First-principles data

DFT-LDA run on ordered WS0.5Se1.5, freestanding sheet finished: calculated bandgap energy = 1.56 eV
AM05 run on B4 C4 Lu1 Y1 (space group P4/m) finished: average DOS within approximately ±0.2 eV of the Fermi level = 0.173 states/eV per atom
DFT-LDA run on ordered Ga1.5Al0.5O3 (space group Cm), -1.5% biaxial strain in the (010) plane finished: electron effective mass m* = 0.28 m_e
HSE06 hybrid DFT run on Ba2 Sb1 (space group I4/mmm) finished: calculated bandgap energy = 0.00 eV
r2SCAN meta-GGA run on CdCl2-type NiCl2 (space group R-3m), -1% biaxial strain in the (0001) plane finished: calculated bandgap energy = 2.18 eV [experimental value: unstrained NiCl2 (R-3m): band gap = 4.7 eV]
rev-vdW-DF2 run on Cd1 Ge1 Sb2 Se5 (space group P3m1), -1% biaxial strain in the (0001) plane finished: E_strain = 1.611 meV per atom, mean in-plane stress (negative in compression) = -0.949 GPa
HSE06@PBE run on LiSbTe2 (space group R-3m) finished: calculated smallest direct gap = 1.120 eV
r2SCAN meta-GGA run on Pd4ZnPb (space group P-6m2) finished: average DOS within approximately ±0.2 eV of the Fermi level = 0.374 states/eV per atom
r2SCAN meta-GGA run on VNbSe4 (space group P21/c), spins ferromagnetic finished: net magnetic moment μ = 0.33 μ_B/atom
BLYP run on Tl2BrI (space group P4/mmm) (remark: without LO-TO splitting) finished: highest Γ-point phonon frequency = 53 cm⁻¹
DFT-LDA run on SrRuO3 (monostrontium ruthenate) (space group P4/mmm) finished: volume = 11.7 Å³ per atom [experimental value: SrRuO3 (Pnma): volume = 12.08 Å³/atom (diffraction)]
DFT (PBE) run on Ge3Si3N8 (space group P-6), +2% biaxial strain in the (0001) plane, other dimensions held finished: calculated smallest direct gap = 2.767 eV